DFT results

Hf2W2N5 (space group C2/m), +3% biaxial strain in the (001) plane
functional: LDA
cell length a: 9.861 Å
unit-cell parameter b: 4.358 Å
c-axis lattice parameter: 6.766 Å
mass per unit volume: 12.82 g/cm^3
average nearest-neighbor distance: 2.099 Å
shortest N–X distance (X in the first shell): 2.011 Å

Sr6SnPbO2 (space group P4/mmm), P4/mmm order with 67% unlike pairs
functional: PET-MAD-S 1.6 (machine-learned potential)
V/N: 27.5 A^3/atom

tantalum nitride (space group P63/mmc)
functional: PBEsol
V/N: 10.5 A^3/atom
experiment: volume 9.89 Å³/atom (diffraction)

ZrTi2N3 (space group P-3m1), +3% biaxial strain in the (10-10) plane, other dimensions held
functional: PET-OMat-S (machine-learned potential)
total energy per atom referenced to zero strain: 32.94 meV atom⁻¹
mean in-plane stress σ∥ (positive = tensile): 15.73 GPa